Computed values

Within PBEsol, AgAu3O2 [R-3m] is found to have a hole effective mass mh* harmonically averaged over directions of 0.301 mₑ, a Hill shear modulus of 10.17 GPa, an E_Hill of 29.21 GPa, a c11 of 99.77 GPa and a c12 of 64.51 GPa.
Within PBE, RbCa4AsO3 [P-6m2] (+0.8% uniaxial strain along [0001]) (remark: without LO-TO splitting) is found to have a highest-frequency Γ mode without LO–TO splitting of 482 1/cm.
LaPtMnGe2 [P4/nmm] was studied in PBE, where its mean atomic volume equals 19 Å3/atom.
Within RPBE, BaLiAs [#187] ((0001) plane strained biaxially by -1.2%) (remark: without LO-TO splitting) is found to have a highest-frequency Γ mode without LO–TO splitting of 381 1/cm.
Within LDA, a two-dimensional structure of AlBCO (remark: doubtful) is found to have a conduction band minimum below the vacuum level of 3.5 eV.
Within PBE, TaZrCl₆ [#225] is found to have a compression modulus of 58 GPa.
Pb₆SeS₅ [#12] ((010) plane strained biaxially by -1.5%) was studied in PBE, where its calculated direct band gap equals 0.387 eV.
ordered Hf₀.₅Zr₀.₅O₂ [#7] (+0.5% strain applied along the [001] axis) was studied in PET-MAD-S 1.6 (machine-learned potential), where its strain-induced change in total energy equals 0.275 meV/atom and its uniaxial normal stress (compression negative) equals 1.529 GPa.
Within HSE06@PBE, Au₃RbSe₂ [#164] is found to have a calculated direct band gap of 2.237 eV.
ZnSiN₂ [#156] ((0001) plane strained biaxially by +2.4%) was studied in PBE+D3, where its strain-induced change in total energy equals 13.96 meV/atom and its average in-plane stress (tensile positive) equals 8.548 GPa.
W3Nb2 [C2/m] was studied in PBEsol, where its electronic DOS in a window of about ±0.2 eV centered on the Fermi energy equals 0.480 states/eV per atom.
Ti₂BiNaO₆ [#99] was studied in PW91 (remark: doubtful: it includes the strain energy of another functional's geometry), where its enthalpy of formation equals -2.5 eV atom⁻¹.
Ba2BiIrO6 [Fm-3m] was studied in PBE, where its net magnetic moment μ equals 0.2 μB/atom.
MoTiSr₂O₆ [#87] ((110) plane strained biaxially by +2%) was studied in HSE06, where its net magnetic moment μ equals 0.2 μB/atom.
Within r²SCAN, RuHf₂Sr₃O₉ [#123] (fixed Sr₃Ti₂RuO₉ cell) is found to have a net magnetic moment μ of 0.1 μB/atom.
Within HSE06@PBE, fluorite CdF2 [Fm-3m] (+2.4% biaxial strain in the (111) plane) is found to have a calculated direct band gap of 5.333 eV. Measurements on unstrained CdF2 (Fm-3m) find a smallest direct gap of 8.4 eV.
Within HSE06@PBE, BaCd2P2 [P-3m1] is found to have a calculated direct band gap of 1.335 eV. When it is measured, the band gap is 1.51 eV (extrapolated with Varshni's formula, for 0 K, by photoluminescence).
Sn₃Fe₆Pr₂ [#38] was studied in PBE, where its enthalpy of formation equals -0.1 eV atom⁻¹.
Within LDA, Sc₂SeTe₂ [#160] is found to have a c13 of 15.13 GPa, a c33 of 47.88 GPa, a c44 of 11.95 GPa and a Poisson's ratio (Voigt–Reuss–Hill average) of 0.256.
GaGeSbSe4 [I-4m2] was studied in revPBE, where its electronic DOS in a window of about ±0.2 eV centered on the Fermi energy equals 0.283 states/eV per atom.
Cs2Al2SO3 [R-3m] was studied in PBE, where its mean atomic volume equals 21 Å3/atom.
KBiZr2O6 [Pmm2] (+2.4% uniaxial strain along [010]) was studied in MACE-MPA-0 (machine-learned potential), where its strain-induced change in total energy equals 3.881 meV/atom and its uniaxial normal stress (compression negative) equals 3.349 GPa.
Y6ScGaN8 [C2/m] was studied in PET-OMat-S+D3(BJ) (machine-learned potential), where its enthalpy of formation equals -1.7 eV atom⁻¹.
TaSiC2 [P63mc] (+0.75% biaxial strain in the (0001) plane) was studied in PBEsol, where its mean atomic volume equals 12 Å3/atom.
NbYO₄ [#119] was studied in MACE-MPA-0 (machine-learned potential) (remark: without LO-TO splitting), where its highest-frequency Γ mode without LO–TO splitting equals 635 1/cm. As measured, NbYO4 (M fergusonite (monoclinic), C2/c) has a highest zone-centre phonon of 815 cm⁻¹ (powder, Raman-active modes only, Raman spectroscopy).
Sr2GaMnO5F [Pmmm] (+1.5% shear strain between [100] and [001]) was studied in PBE (remark: not the ground state), where its net magnetic moment μ equals 0.3 μB/atom.
BaHCl [#194] (fixed SrHCl cell) was studied in HSE03, where its calculated E_gap equals 3.8 eV.
Within r²SCAN, Ni₂PtZrSi₄ [#6] (sheared by +1.5% between the [010] and [001] axes) is found to have an electronic DOS in a window of about ±0.2 eV centered on the Fermi energy of 0.371 states/eV per atom, a strain-induced change in total energy of 0.654 meV/atom and a shear component of the stress tensor of 0.948 GPa.
Sc₃LuLa₄O₁₂ [#2] (sheared by +1.5% between the [010] and [100] axes) was studied in PBEsol, where its calculated E_gap equals 3.8 eV.
Within PBE, MgLi₂Si₂O₆ [#148] (pressurized to 3 GPa) is found to have a mean atomic volume of 10 Å3/atom.
β-BiI was studied in rVV10, where its hole effective mass mh* harmonically averaged over directions equals 0.445 mₑ.
Within PBEsol, ordered Hf₀.₂₅Zr₀.₇₅S₂ [#121] is found to have a hole effective mass mh* harmonically averaged over directions of 0.406 mₑ.